Calculated properties

Formula & Space group & System & Method & Remark & Volume [A^3/atom] & measured \\
\hline
GdSeS & P4/nmm & - & MACE-MPA-0 (machine-learned potential) & - & 21.8 & - \\
TaNbO$_{5}$ & I4mm & - & PBE & - & 19.1 & - \\
GaAl$_{2}$BAs$_{4}$ & Pmm2 & - & PBEsol & - & 20.4 & - \\
SrHfO$_{3}$ & Cmcm & - & PBE & - & 13.9 & - \\
rhombohedral KNbO$_{3}$ & - & started as R3m & MACE-MPA-0 (machine-learned potential) & - & 13.7 & KNbO3 (P4mm): volume 12.98 Å³/atom (diffraction) \\
CdSnAs$_{2}$ & R-3m & - & revPBE & - & 24.4 & - \\
ThSi & P6$_{3}$/mmc & started as wurtzite & r2SCAN+SOC & - & 33.7 & ThSi (Pnma): volume 24.08 Å³/atom (diffraction) \\
ReAg & Cmmm & - & PBE & - & 16.1 & - \\
LaAlO$_{3}$ & I4/mcm & - & LDA & - & 10.5 & LaAlO3 (Pm-3m): volume 11.08 Å³/atom (diffraction) \\
Na$_{3}$YV$_{2}$O$_{8}$ & P-3m1 & - & PBE+U & - & 15.2 & - \\
TlCaCl$_{3}$ & Pm-3m & - & MACE-MPA-0 (machine-learned potential) & - & 31.6 & - \\
Ni4AgCuSn2 & R-3m & +0.75% biaxial strain in the (10-10) plane & PBE & - & 14.2 & - \\
InGa$_{3}$Al$_{2}$N$_{6}$ & P3m1 & - & PET-OMAD-S+D3(BJ) (machine-learned potential) & - & 11.5 & - \\
Pb$_{5}$SSe$_{4}$ & I4/mmm & -2.25% biaxial strain in the (110) plane & GFN1-xTB (tight binding) & - & 24.3 & - \\
Mo3Ru5 & Pmm2 & -3% biaxial strain in the (001) plane & PET-OMat-S (machine-learned potential) & - & 14.1 & - \\
Mn$_{2}$PI & R-3m & - & PBEsol & not the ground state & 17.3 & - \\
TaNb$_{3}$As$_{2}$P$_{2}$ & Cm & - & r2SCAN+rVV10 & - & 16.7 & - \\
MoGa$_{2}$B$_{2}$ & Imm2 & - & PBE & - & 12.8 & - \\
AlB2-type TaB$_{2}$ & P6/mmm & - & PBE & - & 9.2 & volume 8.93 Å³/atom (diffraction) \\
CuGaAl & Fmmm & - & PBE & - & 15.4 & - \\
Ti$_{2}$PtPdSi$_{4}$ & Pm & -3.6% biaxial strain in the (100) plane & TPSS & - & 15.1 & - \\
CdO & F-43m & - & r2SCAN+D4 & - & 16.4 & CdO (Fm-3m): volume 12.94 Å³/atom (diffraction) \\
Hf$_{2}$ZrSnO$_{8}$ & P1 & - & vdW-DF-C09 & - & 11.8 & - \\
cubic LaFeO3 & Pm-3m & - & r²SCAN & - & 11.8 & LaFeO3 (Pnma): volume 12.10 Å³/atom (50 K, diffraction) \\